Calculated properties

Q: What does r2SCAN give for Ni$_7$AgIn$_4$ intermetallic in No. 44 (at p = 7.5 GPa)?
A: The calculated energy band gap is 0.00 eV.

Task: estimate the HSE06 result for SbF$_3$ in No. 194.
Answer: calculated energy band gap 5.44 eV
In the lab, SbF3 (Ama2) shows an optical gap of 4.3 eV (UV-vis-NIR absorption edge).

Task: estimate the HSE03 result for bcc Sn in Im-3m (at 1.5 GPa).
Answer: calculated energy band gap 0.00 eV
Measurements on Sn (α (gray tin)) at ambient pressure find a band gap of 0.0 eV.

Q: What does HSE06 give for monoclinic Li₂LuMnSe₄ in #10?
A: The calculated energy band gap is 0.00 eV.

Task: estimate the mBEEF result for ZrW$_2$NbC$_4$ (zirconium tungsten niobium carbide) in No. 12 ((001) in-plane biaxial strain of +1.6%).
Answer: calculated energy band gap 0.00 eV

Task: estimate the HSE06 result for Cu$_2$AgAsSe$_4$ in No. 111.
Answer: calculated energy band gap 0.00 eV

Task: estimate the WC result for rock salt NbC in No. 225 (+3.38% shear deformation between [110] and [001]).
Answer: calculated energy band gap 0.00 eV
In the lab, unstrained NbC (NaCl type, Fm-3m) shows a band gap of 0 eV (a metal, no gap).

Task: estimate the BEEF-vdW result for Hf$_3$TiO$_8$ (hafnium titanium oxide) in No. 221.
Answer: calculated energy band gap 1.54 eV